When TiWO<sub>5</sub> (Pm) (at 5 GPa) is calculated with DFT-r2SCAN, the unit-cell edge length a is 6.099 Å, the lattice constant b is 3.685 Å, the length of lattice vector c is 7.226 Å, the density is 6.379 g/cc, the ⟨d<sub>NN</sub>⟩ is 1.852 Å and the minimum first-shell distance around Ti is 1.847 Å.
We ran DFT-PBE on Zr<sub>6</sub>GaSn (P-6m2) and found that its average volume per atom is 21.6 Å³/atom.
When ordered Ge<sub>0.5</sub>Si<sub>2.5</sub>N<sub>4</sub> (Pm) (-1.5% biaxial strain in the (001) plane) is calculated with DFT-PBEsol, the direction-averaged hole mass m<sub>h</sub> (harmonic mean) is 1.150 m0, the ΔE vs. the undeformed cell is 6.927 meV atom⁻¹ and the mean in-plane stress (negative in compression) is -6.836 GPa.
When NiAs-type MoN (P63/mmc) (+4.5% shear strain between [1-100] and [11-20]) is calculated with DFT (LDA), the electronic density of states near the Fermi level (within about 0.2 eV) is 0.475 states/eV per atom and the avg. Fermi velocity v<sub>F</sub> is 6.945 10⁵ m/s.
When HfZrTiTe<sub>6</sub> (P3m1) (+1.5% biaxial strain in the (0001) plane) is calculated with PBE+D3(BJ), the perpendicular strain ε<sub>⊥</sub> along the (0001) normal is -0.752 %.
When Nb<sub>4</sub>Pd<sub>3</sub>P<sub>8</sub> (P-4m2) is calculated with SevenNet-0 (machine-learned potential), the average volume per atom is 15.6 Å³/atom.
When PtAuSn<sub>2</sub> (P-3m1) is calculated with DFT-PBE, the θ<sub>D</sub> from the mean sound velocity is 175.5 K.
We ran DFT-PBEsol on Zn<sub>7</sub>S<sub>4</sub>Se<sub>3</sub> (R3m) (-0.8% biaxial strain in the (0001) plane) and found that its direction-averaged hole mass m<sub>h</sub> (harmonic mean) is 0.358 m0, its ΔE vs. the undeformed cell is 1.372 meV atom⁻¹ and its mean in-plane stress (negative in compression) is -1.180 GPa.
When Pb2FeNbO6 (P4/mmm) (-2% uniaxial strain along [001]) is calculated with DFT-PBE (remark: not the ground state), the average volume per atom is 12.9 Å³/atom.
When IrSnO<sub>4</sub> (Cmmm) (+3% biaxial strain in the (100) plane, other dimensions held) is calculated with MACE-MPA-0 (machine-learned potential), the ΔE vs. the undeformed cell is 28.30 meV atom⁻¹ and the mean in-plane stress (negative in compression) is 11.53 GPa.
We ran PET-OMAD-S (machine-learned potential) on ZnSiN<sub>2</sub> (P3m1) (at 4.5 GPa) (remark: without LO-TO splitting) and found that its highest Γ-point phonon frequency is 1020 cm^-1.
When epsilon-TiH<sub>2</sub> (I4/mmm) (+1.6% biaxial strain in the (001) plane) is calculated with PET-OMAD-S (machine-learned potential), the average volume per atom is 7.0 Å³/atom. Experimentally, unstrained TiH2 (I4/mmm) has a volume of 7.25 Å³/atom (diffraction).
When In6P5As (C222) (+2% biaxial strain in the (001) plane) is calculated with DFT-PBEsol, the ΔE vs. the undeformed cell is 5.141 meV atom⁻¹ and the mean in-plane stress (negative in compression) is 1.630 GPa.
When MgCuZn (Imma) (-1.6% biaxial strain in the (001) plane) is calculated with DFT-PBEsol, the average volume per atom is 14.4 Å³/atom.
When CuFeV<sub>4</sub>O<sub>12</sub> (P-1) is calculated with DFT (LDA), the incompressibility is 40 GPa.
We ran DFT-PBE on InSb-I and found that its Hill-averaged shear modulus G<sub>H</sub> is 19.68 GPa, its aggregate Young's modulus Y (VRH) is 50.15 GPa, its C<sub>11</sub> is 55.02 GPa, its C<sub>12</sub> is 27.99 GPa, its C<sub>44</sub> is 25.32 GPa and its Poisson's ratio from the Hill-averaged bulk and shear moduli is 0.274. As measured, InSb (F-43m) has a shear modulus of 22.1 GPa (isotropic average of measured elastic constants), a Young's modulus of 61.9 GPa (zincblende, isotropic polycrystal average), a C11 of 67.2 GPa (zincblende, 298 K), a C12 of 36.5 GPa (cubic), a C44 of 30.2 GPa (cubic, single crystal, 298 K) and a Poisson's ratio of 0.27 (sphalerite).